First-principles data

r2SCAN gives Al3PAs2 (P3m1) (+1.5% equibiaxial strain in (0001)) a calculated smallest direct gap of 2.470 eV. HSE06 predicts that cadmium sulfide (CdS) (P63mc) (+1% equibiaxial strain in (10-10)) has a calculated smallest direct gap of 2.031 eV. Experimentally, unstrained CdS (zincblende, F-43m) has a band gap of 2.4 eV (300 K, direct). HSE06@PBE predicts that BaPbZr2O6 (P4/mmm) has a calculated smallest direct gap of 4.868 eV. GW (G₀W₀@PBE) gives γ-CuI (at p = 4 GPa) a calculated smallest direct gap of 1.929 eV. Experiment gives CuI (F-43m) at ambient pressure a band gap of 3.1 eV (approximate value). r²SCAN0 predicts that rhombohedral LaAlO3 (+2% equibiaxial strain in (0001)) has a calculated smallest direct gap of 6.740 eV. When unstrained LaAlO3 (R-3c) is measured, the band gap is 5.6 eV (single crystal, optical measurement). PBE0@PBE gives γ-Li3AsO4 (-0.75% equibiaxial strain in (001)) a calculated smallest direct gap of 6.853 eV. PBE0@PBE predicts that CuAu-ordered Ga2AsP (-4.5% (001) biaxial strain, out-of-plane dimension fixed) has a calculated smallest direct gap of 2.725 eV. When GaP0.5As0.5 (alloy, F-43m) is measured, the smallest direct gap is 2.04 eV (polycrystal, 1e+17 carriers per cm³, 300 K, electroreflectance). HSE06@PBE predicts that tantalum oxide (Ta2O5) (Cmmm) has a calculated smallest direct gap of 4.557 eV. In experiments on Ta2O5 (Amm2), the band gap is 4.0 eV (powder, diffuse reflectance).